Simulation summary

crystal, symmetry, case, method, atomic volume [Å³/atom], experiment
Sc4BiS2, Pnma, -, LDA, 19, -
CaLaMgNbO6, Pc, spin-restricted, r2SCAN, 12, -
intermetallic Ti6Sn5, P63/mmc, -, r2SCAN, 19, volume 19.04 Å³/atom (diffraction)
CaCeReH6, F-43m, -, HSE06, 11, -
intermetallic MnCo2Ga3, P-3m1, -, r2SCAN, 12, -
tantalum nickel arsenide (TaNiAs), Pnma, -, r2SCAN, 14, -
scandium zirconium germanide (Sc2Zr3Ge4), P21/c, -, r2SCAN, 20, -
MgHfAu4, C2/m, -, r2SCAN, 18, -